Compound, Space group, Case, experiment, Functional, Remark, Result
AuCu3-type YSn3, Pm-3m, -1.2% uniaxial strain along [111], -, r²SCAN, -, mean atomic volume 26 Å^3/atom
Pb2SnTiO6, P4mm, -, -, B3LYP, -, theoretical VBM–CBM gap 3.9 eV
rock-salt yttrium nitride, Fm-3m, -1.6% uniaxial strain along [110], unstrained YN (Fm-3m): volume = 14.50 Å³/atom (diffraction), PET-OMat-S+D3(BJ) (machine-learned potential), -, mean atomic volume 14 Å^3/atom
orthorhombic LuNbO4 (lutetium niobate), Cmmm, -, -, SevenNet-0 (machine-learned potential), -, mean atomic volume 13 Å^3/atom
SnGe, Imm2, +0.5% biaxial strain in the (001) plane, -, PBE+rVV10L, -, theoretical VBM–CBM gap 0.0 eV
monoclinic ordered W0.8Mo0.2N, Cm, -, -, PET-MAD-S 1.6 (machine-learned potential), -, enthalpy of formation -0.2 eV atom⁻¹
orthorhombic K2LiVS4, Fddd, -, -, GGA-PBE, doubtful: it includes the strain energy of another functional's geometry, enthalpy of formation -1.2 eV atom⁻¹
GeMoCSn, Pmm2, -, -, PET-OMat-S (machine-learned potential), -, enthalpy of formation 0.6 eV atom⁻¹
monoclinic HfTiN, Pm, -, -, PET-OMat-S (machine-learned potential), without LO-TO splitting, ω_max(Γ) 575 cm^-1
trigonal ordered YIn0.5Ga1.5N3, P31m, -, -, GGA-PBEsol, -, mean atomic volume 14 Å^3/atom
monoclinic ordered Ta0.5Nb0.5Mo2P3, Cm, -3% biaxial strain in the (100) plane, -, GGA-PBEsol, -, mean atomic volume 14 Å^3/atom
cubic TaCu2, Fd-3m, -, -, GGA-PBEsol, doubtful: it includes the strain energy of another functional's geometry, enthalpy of formation 0.2 eV atom⁻¹